Simulation summary

Crystal  Space group  System  experiment  Method  Remark  Result
SnPb5S2Te4  Pm  neutral Pb-on-Te antisite (site 3 of 4), 24-atom cell  -  HSE06  doubtful: the moment doesn't fit the electron count, so bands are partly filled on this k-mesh  computed widest band gap in the vicinity of the Fermi level 0.224 eV; computed occupied-unoccupied gap 0.000 eV; total spin moment per cell 1.264 Bohr magnetons; largest on-site spin moment 0.376 Bohr magnetons
SrB4O7  Pmn21  Zn incorporated on the B sublattice (site 2 of 2), 1 in 16  undoped SrB4O7 (orthorhombic Pmn21): optical gap 10.33 eV (optical absorption edge)  DD-r²SCANH  -  computed widest band gap in the vicinity of the Fermi level 6.451 eV; computed occupied-unoccupied gap 3.740 eV; total spin moment per cell 1 Bohr magnetons; largest on-site spin moment 0.403 Bohr magnetons
BaBF5  Pmn21  Si incorporated on the B sublattice, 1 in 4  -  PBEsol0  -  computed widest band gap in the vicinity of the Fermi level 4.733 eV; computed occupied-unoccupied gap 3.877 eV; total spin moment per cell 1 Bohr magnetons; largest on-site spin moment 0.303 Bohr magnetons
AgYCaS3  C2/m  -  -  DD-r²SCANH  -  computed widest band gap in the vicinity of the Fermi level 1.951 eV; computed occupied-unoccupied gap 1.951 eV
TlNaCs2F6  Fm-3m  O incorporated on the F sublattice, 16.7% O  -  LDA  -  computed widest band gap in the vicinity of the Fermi level 3.016 eV; computed occupied-unoccupied gap 0.000 eV
MgLa2GeO6  R-3  Eu substituting for La, 1 in 6  -  DSH  doubtful  computed widest band gap in the vicinity of the Fermi level 6.949 eV
KTeOF3  P21  vanadium incorporated on the Te sublattice, 1 in 4  -  HSE06  doubtful  computed widest band gap in the vicinity of the Fermi level 4.290 eV
AgCuAsO4  I-4  Pt substituting for Ag, 1 in 4  -  HSE06  doubtful  computed widest band gap in the vicinity of the Fermi level 1.521 eV
Sr4HfO6  R-3c  neutral Sr vacancy (6-fold site), 44-atom cell  -  HSE06  -  computed widest band gap in the vicinity of the Fermi level 4.809 eV; total spin moment per cell 2 Bohr magnetons; largest on-site spin moment 0.312 Bohr magnetons
Ba3CoTa2O9  P-3m1  Sn substituting for Ta, 1 in 4  -  HSEsol  doubtful  computed widest band gap in the vicinity of the Fermi level 0.847 eV
BaAlBO3F2  P-62c  Sn substituting for Al, 1 in 6  undoped BaAlBO3F2 (P-62c): optical gap 7.52 eV (UV absorption edge)  SCAN0  -  computed widest band gap in the vicinity of the Fermi level 4.054 eV; computed occupied-unoccupied gap 2.529 eV; total spin moment per cell 1 Bohr magnetons; largest on-site spin moment 0.318 Bohr magnetons
AgRb2Cl7  C2/m  neutral missing Ag atom, 40-atom cell  -  PBEsol  -  computed widest band gap in the vicinity of the Fermi level 0.782 eV; computed occupied-unoccupied gap 0.000 eV
cubic AlSb  -  Fe incorporated on the Al sublattice, 1 in 27  undoped AlSb (zincblende, F-43m): band gap 1.58 eV (300 K)  HSE06  doubtful  computed widest band gap in the vicinity of the Fermi level 0.741 eV; computed occupied-unoccupied gap 0.741 eV
CdZn3S2Te2  Pm  neutral S vacancy (next to 2 Cd and 2 Zn), 32-atom cell  -  DSH  -  computed widest band gap in the vicinity of the Fermi level 1.872 eV; computed occupied-unoccupied gap 1.872 eV
Ge2VF8  C2/m  -  -  HSE06+D3(BJ)  -  computed widest band gap in the vicinity of the Fermi level 2.827 eV; computed occupied-unoccupied gap 2.827 eV; largest on-site spin moment 0.833 Bohr magnetons
Zn2HgS2Te  Imm2  Ag incorporated on the Hg sublattice, 1 in 5  -  r²SCAN+D4  -  computed widest band gap in the vicinity of the Fermi level 0.385 eV; computed occupied-unoccupied gap 0.000 eV
WCaO4  C2/c  Nb incorporated on the W sublattice, 1 in 4  -  HSE06  -  computed widest band gap in the vicinity of the Fermi level 4.549 eV; computed occupied-unoccupied gap 0.457 eV; total spin moment per cell 1 Bohr magnetons; largest on-site spin moment 0.328 Bohr magnetons
Cd8LuS9  R3m  far pair  -  MS1  -  computed widest band gap in the vicinity of the Fermi level 1.819 eV; computed occupied-unoccupied gap 0.000 eV
ordered WS0.25Te1.75  Pm  -  -  r²SCAN  -  computed widest band gap in the vicinity of the Fermi level 0.749 eV; computed occupied-unoccupied gap 0.749 eV
Rb2CaNiF6  Fm-3m  -  -  HSE06  -  computed widest band gap in the vicinity of the Fermi level 6.529 eV; computed occupied-unoccupied gap 6.529 eV; largest on-site spin moment 1.809 Bohr magnetons
In2Al6AsSb7  P3m1  -  -  r²SCAN+rVV10  -  computed widest band gap in the vicinity of the Fermi level 0.336 eV; computed occupied-unoccupied gap 0.336 eV
BiNa3  P-3c1  -  BiNa3 (6-layer polytype, P63/mmc): band gap 0.07 eV (film, 3 layers, 4.5 K, scanning tunnelling spectroscopy)  HISS  -  computed widest band gap in the vicinity of the Fermi level 0.484 eV; computed occupied-unoccupied gap 0.484 eV
ZnP2O4H4  Pmma  S incorporated on the O sublattice (2-fold site), 1 in 16  -  HISS  -  computed widest band gap in the vicinity of the Fermi level 5.414 eV; computed occupied-unoccupied gap 5.414 eV
Al5GaP3As3  Pm  neutral P self-interstitial, 24-atom cell  -  PBEsol  -  computed widest band gap in the vicinity of the Fermi level 0.299 eV; computed occupied-unoccupied gap 0.000 eV
orthorhombic BaSi2  -  -  band gap 1.24 eV (diffuse reflectance)  DD-r²SCANH  -  computed widest band gap in the vicinity of the Fermi level 1.391 eV; computed occupied-unoccupied gap 1.391 eV
InGaSe3  C2/m  -  -  RS-DDH  -  computed widest band gap in the vicinity of the Fermi level 1.489 eV; computed occupied-unoccupied gap 1.489 eV
Sn2Ge3Te5  R3m  -  -  r²SCAN+rVV10+SOC  -  computed widest band gap in the vicinity of the Fermi level 0.378 eV; computed occupied-unoccupied gap 0.378 eV
ZnGeO3  Pnma  -  -  HSE06  -  computed widest band gap in the vicinity of the Fermi level 4.003 eV; computed occupied-unoccupied gap 4.003 eV
ordered In0.5Ga0.5F3  P-31c  neutral missing In atom, 48-atom cell  -  DD-r²SCANH  doubtful  computed widest band gap in the vicinity of the Fermi level 6.081 eV
Na2FeSe2  Ibam  -  -  GW (G₀W₀@r²SCAN)  not the ground state  computed widest band gap in the vicinity of the Fermi level 1.532 eV; computed occupied-unoccupied gap 1.532 eV
kesterite-type ZnCu2GeS4  -  Ru incorporated on the Ge sublattice, 1 in 4  undoped ZnCu2GeS4 (kesterite, I-4): band gap 1.85 eV (direct)  DSH  -  computed widest band gap in the vicinity of the Fermi level 1.787 eV; computed occupied-unoccupied gap 1.787 eV
ScAgP2O7  C2  neutral Cu interstitial, 33-atom cell  -  PBEsol  -  computed widest band gap in the vicinity of the Fermi level 1.914 eV; computed occupied-unoccupied gap 0.000 eV